Computed values

Ru16V6AsP6 in Fm-3m by PBE => lattice constant a 11.65 Å
FePS3 in C2/m, biaxial ε∥ = +2.4%, (001) plane by rev-vdW-DF2 (remark: not the ground state) => lattice constant a 5.993 Å, lattice constant b 10.55 Å, lattice constant c 6.479 Å, density 3.119 g/cm³, mean distance to the nearest neighbour 2.136 Å, shortest distance from S to its first shell of neighbours 2.048 Å; vs lab value: FePS3 (C2/m): a = 5.95 Å (on the paper's own axes); unstrained FePS3 (C2/m): density 3.1 g/cm³ (X-ray density, X-ray diffraction)
Cd2Ga2O5 in P-3m1, at 4 GPa by rev-vdW-DF2 => lattice constant a 3.096 Å, lattice constant c 12.33 Å, density 7.207 g/cm³, mean distance to the nearest neighbour 2.119 Å
titanium tantalum vanadium silicide (Ti2TaVSi4) in Pmmm, uniaxial strain ε = +2.4% along [100] by PBEsol => lattice constant a 3.566 Å, lattice constant b 4.305 Å, lattice constant c 7.389 Å, density 6.439 g/cm³, mean distance to the nearest neighbour 2.548 Å, shortest distance from Ta to its first shell of neighbours 2.623 Å
Ni4GeSi3 in R3 by PBE => lattice constant a 6.434 Å, lattice constant c 8.014 Å, density 6.790 g/cm³, mean distance to the nearest neighbour 2.384 Å, shortest distance from Ge to its first shell of neighbours 2.452 Å, longest distance from Ge to its first shell of neighbours 2.500 Å
lead zirconium niobium oxide (Pb2ZrNbO6) in P4/mmm, uniaxial strain ε = +1% along [001] by PBEsol => lattice constant a 4.076 Å, lattice constant c 8.246 Å, density 8.417 g/cm³, mean distance to the nearest neighbour 2.197 Å, shortest distance from O to its first shell of neighbours 2.004 Å, longest distance from O to its first shell of neighbours 2.119 Å
ZrSi2O6 in C222 by r²SCAN => lattice constant a 5.165 Å, lattice constant b 9.915 Å, lattice constant c 5.999 Å, density 2.631 g/cm³, mean distance to the nearest neighbour 1.653 Å, shortest distance from Zr to its first shell of neighbours 1.953 Å
niobium oxide (NbO2) in I41/amd by r²SCAN => lattice constant a 4.014 Å, lattice constant c 8.800 Å, density 5.851 g/cm³, mean distance to the nearest neighbour 2.008 Å; vs lab value: NbO2 (tetragonal, I41/a): density 5.9 g/cm³ (theoretical density)
copper tin cadmium selenide (CuSnCd2Se4) in C2/m, at 12 GPa by PBE => lattice constant a 12.80 Å, lattice constant b 3.819 Å, lattice constant c 6.523 Å, density 7.642 g/cm³, mean distance to the nearest neighbour 2.626 Å, mean distance from the Cu site to its 6 nearest neighbours 2.564 Å
bismuth tantalum oxide (BiTaO4) in P-4m2 by PBE => lattice constant a 3.611 Å, lattice constant c 5.874 Å, density 9.840 g/cm³, mean distance to the nearest neighbour 2.140 Å; vs lab value: BiTaO4 (phase not stated): density 9.149 g/cm³ (from XRD lattice parameters)
intermetallic Ni4AgZn5 in P4/mmm, uniaxial strain ε = -0.75% along [110] by PBE => lattice constant a 2.731 Å, lattice constant c 17.23 Å, density 8.651 g/cm³, mean distance to the nearest neighbour 2.535 Å, shortest distance from Ag to its first shell of neighbours 2.731 Å, longest distance from Ag to its first shell of neighbours 2.876 Å
tantalum molybdenum aluminum carbide (Ta3Mo3Al2C4) in P3m1 by PBEsol => lattice constant a 3.053 Å, lattice constant c 18.74 Å, density 10.24 g/cm³, mean distance to the nearest neighbour 2.246 Å
intermetallic VPt2Ni in P21/m by PBE => lattice constant a 4.698 Å, lattice constant b 5.395 Å, lattice constant c 8.878 Å, β of the conventional cell 100.7 °
SnHfS2Se2 in P3m1 by r2SCAN+D3(BJ) => lattice constant a 3.716 Å, lattice constant c 12.25 Å, density 5.887 g/cm³, mean distance to the nearest neighbour 2.604 Å, shortest distance from Hf to its first shell of neighbours 2.549 Å, longest distance from Hf to its first shell of neighbours 2.671 Å
ZnHgSTe in P3m1 by PBEsol => lattice constant a 4.158 Å, lattice constant c 7.060 Å, density 6.685 g/cm³, mean distance to the nearest neighbour 2.519 Å
silver manganese vanadium oxide (AgMnV2O6) in Cmcm by PBE+U => lattice constant a 7.409 Å, lattice constant b 7.730 Å, lattice constant c 7.478 Å
intermetallic Mn2PtNi5 in Cmmm by PBEsol => lattice constant a 7.163 Å, lattice constant b 7.192 Å, lattice constant c 3.559 Å, density 10.84 g/cm³, mean distance to the nearest neighbour 2.488 Å, shortest distance from Ni to its first shell of neighbours 2.459 Å
intermetallic Er3Nd5CoGa3 in P63mc by PBE => lattice constant a 10.09 Å, lattice constant c 7.304 Å
sodium vanadium oxide (NaVO2) in C2/m, biaxial ε∥ = -1%, (001) plane by PBEsol => lattice constant a 5.023 Å, lattice constant b 2.877 Å, lattice constant c 5.725 Å, density 4.456 g/cm³, mean distance to the nearest neighbour 2.079 Å, shortest distance from O to its first shell of neighbours 2.002 Å; vs lab value: NaVO2 (C2/m): a = 5.176, b = 3.008, c = 5.634 Å (powder, 91.5 K, diffraction, on the paper's own axes)
C15 Al2Ca, at 1 GPa by PBEsol => lattice constant a 7.901 Å, density 2.533 g/cm³, mean distance to the nearest neighbour 2.954 Å, shortest distance from Ca to its first shell of neighbours 3.275 Å, longest distance from Ca to its first shell of neighbours 3.421 Å, change in volume -1.605 %; vs lab value: Al2Ca (C15 Laves, Fd-3m) at ambient pressure: a = 8.02 Å; Al2Ca (Fd-3m) at ambient pressure: density 2.405 g/cm³ (X-ray density)
intermetallic CuAl3 in Cmmm by PBE => lattice constant a 5.492 Å, lattice constant b 7.824 Å, lattice constant c 2.828 Å, density 3.950 g/cm³, mean distance to the nearest neighbour 2.746 Å, shortest distance from Cu to another atom 2.746 Å
CuAlTi2O6 in R3, -2.25% biaxial strain in the (0001) plane by r²SCAN => lattice constant a 4.902 Å, lattice constant c 13.72 Å, density 4.926 g/cm³, mean distance to the nearest neighbour 1.881 Å, shortest distance from Al to its first shell of neighbours 1.877 Å, longest distance from Al to its first shell of neighbours 1.950 Å
Cd2SSe in P-4m2 by PBE => lattice constant a 4.290 Å, lattice constant c 6.065 Å, density 4.997 g/cm³, mean distance to the nearest neighbour 2.606 Å
Na2ZnGeO4 in C2221 by PBEsol => lattice constant a 7.684 Å, lattice constant b 7.729 Å, lattice constant c 7.296 Å, density 3.801 g/cm³, mean distance to the nearest neighbour 1.916 Å
tungsten molybdenum silicide (W2MoSi6) in C222, uniaxial strain ε = +2.4% along [100] by PBE => lattice constant a 4.727 Å, lattice constant b 7.992 Å, lattice constant c 6.590 Å, density 8.433 g/cm³, mean distance to the nearest neighbour 2.570 Å, shortest distance from Si to its first shell of neighbours 2.562 Å
rubidium lithium manganese oxide (RbLi2MnO3) in Pmmn by PBE+U => lattice constant a 5.656 Å, lattice constant b 5.820 Å, lattice constant c 7.501 Å
Cd3F2Br2Cl2 in Fmmm, +0.5% uniaxial strain along [001] by PBE => lattice constant a 8.619 Å, lattice constant b 10.77 Å, lattice constant c 11.64 Å, density 3.727 g/cm³, mean distance to the nearest neighbour 2.409 Å, shortest distance from F to its first shell of neighbours 2.155 Å
GeCSi2O8 in P3, at 10 GPa by PBE => lattice constant a 4.569 Å, lattice constant c 8.288 Å, density 2.979 g/cm³, mean distance to the nearest neighbour 1.513 Å, shortest distance from Si to its first shell of neighbours 1.584 Å, longest distance from Si to its first shell of neighbours 1.611 Å
iridium platinum oxide (IrPtO4) in P-3m1, biaxial ε∥ = +1.6%, (0001) plane by PBE+D3(BJ) => lattice constant a 3.195 Å, lattice constant c 8.212 Å, density 10.32 g/cm³, mean distance to the nearest neighbour 2.047 Å, shortest distance from O to its first shell of neighbours 2.037 Å, longest distance from O to its first shell of neighbours 2.056 Å
scandium aluminum gallium nitride (Sc3AlGaN5) in Imm2, biaxial ε∥ = +2.25%, (010) plane by PBE => lattice constant a 3.160 Å, lattice constant b 4.388 Å, lattice constant c 15.69 Å, density 4.605 g/cm³, mean distance to the nearest neighbour 2.164 Å, shortest distance from Ga to its first shell of neighbours 2.140 Å
In6N5P in P3m1 by r²SCAN => lattice constant a 3.633 Å, lattice constant c 17.91 Å, density 6.407 g/cm³, mean distance to the nearest neighbour 2.197 Å, shortest distance from P to its first shell of neighbours 2.440 Å, longest distance from P to its first shell of neighbours 2.572 Å
niobium vanadium nitride (NbVN2) in P-6 by PBEsol => lattice constant a 4.908 Å, lattice constant c 5.493 Å, density 7.471 g/cm³, mean distance to the nearest neighbour 2.109 Å